Computed values

compound; symmetry; system; functional; remark; volume per atom [Å3/atom]; measured
cubic ZnS; -; ε_[111] = +2%, uniaxial; revPBE+D3(BJ); -; 19.3; unstrained ZnS (F-43m): volume = 19.78 Å³/atom (diffraction)
CaF2; Pmc21; -; r2SCAN meta-GGA; -; 14.2; CaF2 (Fm-3m): volume = 13.58 Å³/atom (diffraction)
W2Co2CS; Pmn21; +3% uniaxial strain along [010]; DFT (PBE); -; 11.4; -
Ba3In2O5Cl2; I4/mmm; -; DFT (PBEsol); -; 18.5; volume = 18.64 Å³/atom (diffraction)
Ga1 Ge2 S5 Sc1; P3m1; -; rev-vdW-DF2; -; 19.9; -
NiCo2PtAl2; P-4m2; -; EAM (force field); doubtful: it relaxed to a cell whose proportions differ from the given one's by over 8%; 15.5; -
beta-Sn; -; -; GFN1-xTB (tight binding); -; 22.2; volume = 27.06 Å³/atom (298 K, diffraction)
Hf3NbO8; P-4m2; -; PET-OMat-S (machine-learned potential); -; 11.2; -